DFT results

GAM predicts that a neutral Si-on-Co antisite defect (Si_{Co}) in ThCr2Si2-type SrCo2Si2 (pure-element reservoirs, 25-atom supercell) (remark: doubtful: it relaxed to a cell whose proportions differ from the given one's by over 8%) has an energy of formation of 0.1 eV. hybrid DFT (HSE06) gives an ordered In0.5Al0.5P(110) slab [I-42d, no. 122] (6.0-Å-thick slab) a calculated minimum direct energy gap of 1.405 eV. When In0.5Al0.5P (alloy, F-43m) is measured, the smallest direct gap is 2.69 eV (film, 5 K). PBE0 gives Si substituting for As in BiAsSe3 [R3m] (1 in 7) a net μ_spin per cell of 1 μ_B and a max. atomic spin moment m_s of 0.222 μ_B. DFT (r2SCAN) gives Zr4Ti7VMo4 [I4mm] (close pair) an a of 9.110 Å, a c-axis lattice parameter of 13.74 Å and a minimum distance between the two vanadium atoms of 2.799 Å. DFT-PBEsol gives NaLuPo2 [R-3m, no. 166] a calculated VBM–CBM gap of 0.9 eV. DFT-PBEsol gives a manganese(II) hexafluorotitanate(001) slab [Fm-3m, no. 225] (15.8-Å-thick slab) a CBM depth below vacuum of 5.2 eV. DFT (r2SCAN) predicts that a copper germanium sulphide(010) slab [Imm2, no. 44] (5.5-Å-thick slab) has a CBM depth below vacuum of 4.8 eV. DFT (r2SCAN) gives a neutral Hf-on-Sb antisite in HfZrSbAs [P-3m1] (32-atom cell, from the pure elements) an energy of formation of 5.0 eV. r²SCAN+D3(BJ) gives Ba incorporated on the La sublattice (Ba_{La}) in ordered Cs0.5Rb0.5LaO2 [P-6m2, no. 187] (substituted fraction x = 1/8) (remark: doubtful: it includes the strain energy of another functional's geometry) a substitution energy of 4.4 eV. hybrid DFT (HSE06) predicts that neutral H in an interstitial position (H_{i}) in ordered BaSe0.25Te0.75 [Cmmm, no. 65] (supercell size: 32 atoms) has a calculated widest gap in the density of states around E_F of 1.520 eV and a calculated occupied-unoccupied gap of 0.000 eV. AM05 predicts that In substituting for Sr in Sr2AlNbO6 [Fm-3m] (1 in 8) has a net μ_spin per cell of 1 μ_B and a max. atomic spin moment m_s of 0.481 μ_B. hybrid DFT (HSE06) predicts that SrCaPd6Ga [Cm, no. 8] has an E_form of -0.8 eV/atom. DFT-PBEsol gives a Co5NiGa6(010) slab [Cmmm, no. 65] (18.1-Å-thick slab) a nearest-neighbor distance averaged over all atoms of 2.434 Å, an extent of the slab's atomic coordinates along the surface normal of 16.48 Å and a min. internuclear distance of 2.364 Å. DFT-PBEsol predicts that a neutral Pd-site vacancy (v_{Pd}) (site 1 of 5) in ScVPd14 [P4/mmm, no. 123] (pure-element reservoirs, 32-atom supercell) has an energy of formation of 1.7 eV. hybrid DFT (HSE06) gives Rb substituting for K (site 2 of 2) in K2LaYO4 [P2/m] (1 in 8) a substitution energy of 0.3 eV. HISS+SOC gives a sheet of LaHCl2 [R3m] (2 layers) a CBM depth below vacuum of 2.5 eV. hybrid DFT (HSE06) predicts that Zn incorporated on the Mg sublattice (Zn_{Mg}) in MgIn8 [I4/mmm, no. 139] (substituted fraction x = 1/4) (remark: doubtful: it includes the strain energy of another functional's geometry) has a substitution energy of 0.5 eV. hybrid DFT (HSE06) predicts that the (100) surface of Rb5Cl4I [C2/m] (13.6 Å film) has a calculated minimum direct energy gap of 4.064 eV. DFT (LDA) predicts that neutral B in an interstitial position (B_{i}) in MgGa5 [C2/m, no. 12] (supercell size: 36 atoms, chemical potential limit: Mg-rich) (remark: doubtful: it includes the strain energy of another functional's geometry) has an energy of formation of 1.4 eV. hybrid DFT (HSE06) gives a Zr4CN3(110) slab [P4/mmm, no. 123] (9.2-Å-thick slab) a calculated VBM–CBM gap of 0.0 eV. DFT (r2SCAN) gives a neutral Ti-site vacancy (V_{Ti}) (site 2 of 2) in WTi2IrO8 [Cmm2, no. 35] (pure-element reservoirs, 24-atom supercell) (remark: doubtful) an energy of formation of 8.5 eV. r²SCAN-L gives a neutral Mo-site vacancy (V_{Mo}) (site 2 of 5) in ordered W0.75Mo1.25N [Pmm2, no. 25] (supercell size: 24 atoms) a density of electronic states g(E) within roughly 0.4 eV on either side of the Fermi level of 0.556 states/eV per atom. DFT (r2SCAN) gives Cu incorporated on the Au sublattice (Cu_{Au}) (next to 6 Al) in Sr2Au5Al5 [Pmmm, no. 47] (substituted fraction x = 1/10) a density of electronic states g(E) within roughly 0.4 eV on either side of the Fermi level of 0.352 states/eV per atom. PET-MAD-S 1.6 (machine-learned potential) predicts that Zr incorporated on the Hf sublattice (Zr_{Hf}) in Hf2Ni2AlSb [Fdd2, no. 43] (substituted fraction x = 1/8) has a substitution energy of -0.2 eV.